Simulation summary

Na2CdSnS4 (I-42m, tetragonal) was studied in r2SCAN+rVV10, fully quasi-harmonic, where its fully quasi-harmonic mean linear thermal expansivity at T = 300 K computed with r2SCAN equals 42.5 ppm/K.
Within r2SCAN, fully quasi-harmonic, β-BeO is found to have a fully quasi-harmonic mean linear thermal expansivity at T = 300 K computed with r2SCAN of 4.7 ppm/K. Measurements on BeO (wurtzite, P63mc) find a linear thermal expansion coefficient of 7.5 10⁻⁶/K (ceramic).
HfMoAl (Cmcm, orthorhombic) was studied in r²SCAN, where its fully quasi-harmonic mean linear thermal expansivity at T = 300 K computed with r2SCAN equals 7.0 ppm/K and its percentage of the positive CTE contribution offset by negative-Grüneisen modes at 300 K (r2SCAN) equals 0.0 %.
Within r²SCAN, AuCu3-type YTl3 is found to have a fully quasi-harmonic mean linear thermal expansivity at T = 300 K computed with r2SCAN of 25.6 ppm/K and a r2SCAN phonon-mode CTE compensation ratio −α_neg/α_pos at 300 K of 0.0 %.
Within r²SCAN, SrVO2(PO4) (P21/c) is found to have a fully quasi-harmonic mean linear thermal expansivity at T = 300 K computed with r2SCAN of 8.8 ppm/K, a percentage of the positive CTE contribution offset by negative-Grüneisen modes at 300 K (r2SCAN) of 0.0 % and an abs(mean α_L(300–1000 K) − 5 × 10⁻⁶/K) by r²SCAN of 4.6 ppm/K.
Ho2CrO6 (C2/c, monoclinic) was studied in r²SCAN, where its fully quasi-harmonic mean linear thermal expansivity at T = 300 K computed with r2SCAN equals 13.5 ppm/K and its percentage of the positive CTE contribution offset by negative-Grüneisen modes at 300 K (r2SCAN) equals 0.0 %.
calcite-type AlBO3 (R-3c) was studied in r2SCAN, fully quasi-harmonic, where its fully quasi-harmonic mean linear thermal expansivity at T = 300 K computed with r2SCAN equals 5.4 ppm/K.
TmRh4B4 (P42/nmc, tetragonal) was studied in r²SCAN, where its fully quasi-harmonic mean linear thermal expansivity at T = 300 K computed with r2SCAN equals 8.4 ppm/K and its percentage of the positive CTE contribution offset by negative-Grüneisen modes at 300 K (r2SCAN) equals 0.0 %.
Within r²SCAN, DyMoB4 (Pbam, orthorhombic) is found to have a fully quasi-harmonic mean linear thermal expansivity at T = 300 K computed with r2SCAN of 5.3 ppm/K and a percentage of the positive CTE contribution offset by negative-Grüneisen modes at 300 K (r2SCAN) of 0.0 %.
Within r²SCAN, IrSbS (Pca21, orthorhombic) is found to have a fully quasi-harmonic mean linear thermal expansivity at T = 300 K computed with r2SCAN of 6.7 ppm/K and a percentage of the positive CTE contribution offset by negative-Grüneisen modes at 300 K (r2SCAN) of 0.0 %.
Within r²SCAN, Ir4Zn3Ge (Im-3m) is found to have a fully quasi-harmonic mean linear thermal expansivity at T = 300 K computed with r2SCAN of 10.7 ppm/K and a percentage of the positive CTE contribution offset by negative-Grüneisen modes at 300 K (r2SCAN) of 0.0 %.
Within r²SCAN, zinc-blende ZnSe (F-43m) is found to have a fully quasi-harmonic mean linear thermal expansivity at T = 300 K computed with r2SCAN of 8.2 ppm/K and a r2SCAN phonon-mode CTE compensation ratio −α_neg/α_pos at 300 K of 14 %. When it is measured, the linear thermal expansion coefficient is 7.6 10⁻⁶/K (300 K).
Within r²SCAN, Zn3V2O8 (Cmce, orthorhombic) is found to have a fully quasi-harmonic mean linear thermal expansivity at T = 300 K computed with r2SCAN of 11.2 ppm/K, a percentage of the positive CTE contribution offset by negative-Grüneisen modes at 300 K (r2SCAN) of 0.0 % and an absolute difference between the r2SCAN mean linear thermal expansion coefficient at 300 K and 17 × 10⁻⁶/K of 6.5 ppm/K. In experiments on it, the linear thermal expansion coefficient is 18.1 10⁻⁶/K (298 to 873 K, mean coefficient).
RbBa2LuSi2O8 (C2/c) was studied in r²SCAN, where its fully quasi-harmonic mean linear thermal expansivity at T = 300 K computed with r2SCAN equals 12.2 ppm/K, its percentage of the positive CTE contribution offset by negative-Grüneisen modes at 300 K (r2SCAN) equals 0.0 % and its absolute difference between the r2SCAN mean linear thermal expansion coefficient at 300 K and 17 × 10⁻⁶/K equals 5.5 ppm/K.
Within r²SCAN, Na2Sr2PbO5 (P-1, triclinic) is found to have a fully quasi-harmonic mean linear thermal expansivity at T = 300 K computed with r2SCAN of 16.0 ppm/K, a r2SCAN phonon-mode CTE compensation ratio −α_neg/α_pos at 300 K of 0.0 % and a mismatch between the r2SCAN mean linear thermal expansion coefficient at 300 K and 17 × 10⁻⁶ K⁻¹ of 2.1 ppm/K.
Within r²SCAN, perovskite KMgF3 (Pm-3m, cubic) is found to have a fully quasi-harmonic mean linear thermal expansivity at T = 300 K computed with r2SCAN of 19.8 ppm/K and a percentage of the positive CTE contribution offset by negative-Grüneisen modes at 300 K (r2SCAN) of 0.0 %.
Within r²SCAN, Na3Y(BO3)2 (P212121, orthorhombic) is found to have a fully quasi-harmonic mean linear thermal expansivity at T = 300 K computed with r2SCAN of 8.5 ppm/K, a percentage of the positive CTE contribution offset by negative-Grüneisen modes at 300 K (r2SCAN) of 26 % and a r2SCAN linear CTE along the least expanding axis at 300 K of -28.1 ppm/K.
Within r²SCAN, CsKMg2F6 (Pm-3m, cubic) is found to have a fully quasi-harmonic mean linear thermal expansivity at T = 300 K computed with r2SCAN of 22.3 ppm/K and a percentage of the positive CTE contribution offset by negative-Grüneisen modes at 300 K (r2SCAN) of 0.0 %.
TmPt2B (P6222, hexagonal) was studied in r²SCAN, where its fully quasi-harmonic mean linear thermal expansivity at T = 300 K computed with r2SCAN equals 7.8 ppm/K and its percentage of the positive CTE contribution offset by negative-Grüneisen modes at 300 K (r2SCAN) equals 0.0 %.
Within r²SCAN, α-B2O3 (P3121) is found to have a fully quasi-harmonic mean linear thermal expansivity at T = 300 K computed with r2SCAN of 16.2 ppm/K and a percentage of the positive CTE contribution offset by negative-Grüneisen modes at 300 K (r2SCAN) of 5 %. Experimentally, B2O3 (amorphous, glass) has a linear thermal expansion coefficient of 14.93 10⁻⁶/K (293 to 323 K, 0.01 mol% Na2O).
SrHF (P-62m, hexagonal) was studied in r2SCAN, fully quasi-harmonic, where its fully quasi-harmonic mean linear thermal expansivity at T = 300 K computed with r2SCAN equals 29.1 ppm/K.